First-principles data

When MnNiSeTe (space group P3m1, #156) is calculated with PBE, the average volume per atom is 18.8 Å³/atom.

We ran PW91 on ordered PbSe0.5S0.5 (space group P4/mmm, #123) ((1+1) SL) and found that its average volume per atom is 28.4 Å³/atom.

We ran PBE on ZrWN2 (zirconium tungsten nitride) (space group P-3m1, #164) and found that its average volume per atom is 11.2 Å³/atom.

When BaSrPt2As2 (space group P-3m1) (1 + 1 superlattice) is calculated with PBEsol, the DOS near E_F (about ±0.4 eV) is 0.551 states/eV per atom.

We ran PBE on Y4AlGaN6 (space group P-3m1) (2 + 2 superlattice) and found that its formation enthalpy is -1.21 eV per atom.

We ran PBEsol on KNaLi2Te2 (space group Pccm) (2 + 2 superlattice) and found that its directional harmonic mean hole mass ⟨1/m_h*⟩⁻¹ is 0.539 m_0.

When ordered Hf0.5Zr0.5O2 (space group P-4m2, #115) is calculated with PBEsol, the calculated band-gap energy is 4.22 eV.

We ran r2SCAN on TaWMo2P4 (space group Pmm2) and found that its DOS near E_F (about ±0.4 eV) is 0.407 states/eV per atom.

We ran PBE+D3(BJ) on a nanosheet of PtClBr (two monolayers stacked with a 180° twist, bromine above platinum) and found that its calculated band-gap energy is 0.00 eV.

We ran PBE on ordered Sr0.5Ca0.5CoO2 (space group P4/mmm, #123) ((1+1) SL) and found that its magnetization M is 0.51 μB per atom.

When FePdPt2 intermetallic (space group P4/mmm, #123) is calculated with MACE-MPA-0 (machine-learned potential), the modulus of rigidity (Hill average) is 92.42 GPa, the polycrystalline Young's modulus (Hill) is 243.1 GPa, the c11 is 308.0 GPa, the c12 is 184.0 GPa, the c13 is 171.8 GPa and the c33 is 303.3 GPa.

When a nanosheet of GeBi2Te4 (two monolayers stacked with a 180° twist, tellurium above bismuth) is calculated with LDA (remark: doubtful), the CBM depth below vacuum is 4.39 eV.

When NaMgAs (sodium magnesium arsenide) (space group P4/nmm, #129) is calculated with PBEsol (remark: doubtful), the directional harmonic mean hole mass ⟨1/m_h*⟩⁻¹ is 0.251 m_0.

We ran SCAN on a nanosheet of TaSe2 (tantalum selenide) and found that its DOS near E_F (about ±0.2 eV) is 0.773 states/eV per atom.

When HfSnS2Se2 (space group P3m1, #156) is calculated with LDA, the directional harmonic mean hole mass ⟨1/m_h*⟩⁻¹ is 0.567 m_0.

When CaLa (space group P4/mmm) (3 + 3 superlattice) is calculated with PBEsol, the ρλ along the c-axis is 17.22 10⁻¹⁶ Ω m².

When Ta4NbVN6 (tantalum niobium vanadium nitride) (space group P-6, #174) ((1+1) SL) is calculated with LDA (remark: doubtful: it includes the strain energy of another functional's geometry), the formation enthalpy is -1.51 eV per atom.

We ran LDA on TaVNb2C2N2 (space group Pm, #6) ((2+2) SL) and found that its DOS near E_F (about ±0.4 eV) is 0.556 states/eV per atom.

We ran PBE on GaN (gallium nitride) (space group P6_3/mmc, #194) and found that its average volume per atom is 11.7 Å³/atom. When GaN (P63mc) is measured, the volume is 11.52 Å³/atom (diffraction).

We ran PBEsol+D3(BJ) on ordered InP0.5As0.5 (space group P-4m2, #115) (remark: doubtful: the gap is so narrow that the bands may be inverted) and found that its electron effective mass is 0.02 m_0.

When a nanosheet of InTe (indium telluride) is calculated with LDA, the formation enthalpy is -0.23 eV per atom.

We ran rev-vdW-DF2 on a sheet of WSeTe (two layers, turned 180°, Te over W) (remark: doubtful) and found that its IP is 5.53 eV.

We ran optB88-vdW on a nanosheet of HfSeTe (180°-twisted bilayer, Te-on-Te stacking) and found that its work function φ is 5.04 eV.

We ran SevenNet-l3i5 (machine-learned potential) on ZrSnHf2O8 (space group Cmmm) (1 + 1 superlattice) and found that its compression modulus is 201 GPa.

When ordered MnNiSe0.5S0.5Te (space group P3m1, #156) ((2+2) SL) is calculated with HSE03 (remark: doubtful), the magnetization M is 0.75 μB per atom.

When a nanosheet of Al2GeI2 (two monolayers stacked with a 180° twist, iodine above aluminum) is calculated with r2SCAN+D3(BJ), the DOS near E_F (about ±0.2 eV) is 0.186 states/eV per atom.

We ran LDA on ordered Y2Al0.5In0.5N3 (space group Pmmm, #47) ((1+1) SL) and found that its directional harmonic mean hole mass ⟨1/m_h*⟩⁻¹ is 0.414 m_0.

We ran PBEsol on TaNbCS (space group Imm2, #44) and found that its DOS near E_F (about ±0.4 eV) is 0.204 states/eV per atom.

When ordered InAs0.25P0.25Sb0.5 (space group Pc, #7) ((2+2) SL) is calculated with SevenNet-0 (machine-learned potential), the average volume per atom is 32.2 Å³/atom.

When AgCu3Ni2AlSn (space group Pmm2) (2 + 2 superlattice) is calculated with r2SCAN+rVV10 (remark: doubtful: it includes the strain energy of another functional's geometry), the formation enthalpy is -0.07 eV per atom.

We ran PBE on CoIr intermetallic (space group P-6m2, #187) ((3+3) SL) and found that its DOS near E_F (about ±0.4 eV) is 1.114 states/eV per atom, its spin polarization near the Fermi level is -12.33 % and its largest on-site spin moment is 1.767 μB.

We ran MACE-MPA-0 (machine-learned potential) on ordered Rb0.5K0.5NbO3 (space group Pma2, #28) ((2+2) SL) and found that its average volume per atom is 16.7 Å³/atom.